DFT results

lead selenide (PbSe) in I4/mmm was studied in DD-r2SCANH, where its calculated band gap equals 0.82 eV. Measurements on PbSe (phase not stated) find a band gap of 0.26 eV (direct, at L point).
Within DFT-HSE06, RbRhSe₂ in R-3m (in the CsRhSe₂ lattice) is found to have a calculated band gap of 1.75 eV.
Within SG4, InGa₃As₂P₂ in Amm2 is found to have a calculated band gap of 0.46 eV.
Within DFT-PBEsol, PbPtS₂Se₂ in Imm2 is found to have a calculated band gap of 0.00 eV.
Within optPBE-vdW, GeCSi6 in Pm is found to have a calculated band gap of 0.00 eV.
Within B1WC, Hg2CdTe3 in Imm2 (on the lattice of Hg2ZnTe3) is found to have a calculated band gap of 0.52 eV.
Within DFT-HSE06, Au₃Ag₂ in C2/m (+2.4% equibiaxial strain in (001), other strain components zero) is found to have a calculated band gap of 0.00 eV.
BiPO4 in Cmcm was studied in DFT-HSE06, where its calculated band gap equals 5.17 eV. When BiPO4 (phase not stated) is measured, the optical gap is 4.2 eV (Tauc-type extrapolation, hydrothermal powder, UV-Vis diffuse reflectance).
Within DFT (LDA), Na3BiSe4 in I-42m is found to have a calculated band gap of 0.68 eV.
Within HISS, YbNi4Cd in F-43m (-2% biaxial strain in the (111) plane) is found to have a calculated band gap of 0.00 eV.
BaSrCuO₂Se in I4/mmm was studied in DFT-HSE06, where its calculated band gap equals 0.00 eV.
Be₂HgSSe₂ in Cmc2₁ was studied in PBE0, where its calculated band gap equals 3.53 eV.
Within HLE17, Sb2ScAlO6 in R3m is found to have a calculated band gap of 3.96 eV.
Within HISS, ZrCuGa₂ in P4/mmm (at p = 1.5 GPa) is found to have a calculated band gap of 0.00 eV.
strontium digermanide (SrGe₂) in I4₁/amd was studied in DFT-r2SCAN, where its calculated band gap equals 0.00 eV.
Within DFT-r2SCAN, In₂Al₃As₄Sb in R3m is found to have a calculated band gap of 0.80 eV.
MgZn₃S₄ in P-43m ((001) in-plane biaxial strain of -3%) was studied in M06-HF, where its calculated band gap equals 8.49 eV. Experiment gives Zn0.75Mg0.25S (alloy, P63mc) a band gap of 3.95 eV (film, 300 K, optical transmission).
CsLiSnBr₆ in P312 was studied in DD-r2SCANH, where its calculated band gap equals 4.86 eV.
Within HISS, V2RhSi2 in P4/mbm is found to have a calculated band gap of 0.00 eV.
Within TM, Mo8SiGe3 in P422 is found to have a calculated band gap of 0.00 eV.
Y₃Sc₂Ga₂N₇ in R-3m was studied in PBE0, where its calculated band gap equals 2.10 eV.
Within DFT-PBEsol, MgCdS₂ in P3m1 ([1-100] axis strained uniaxially by -3%) is found to have a calculated band gap of 1.78 eV.
AgCuAl in Cc was studied in DFT-HSE06, where its calculated band gap equals 0.00 eV.
VGe2 in Fddd was studied in HSEsol+SOC, where its calculated band gap equals 0.00 eV.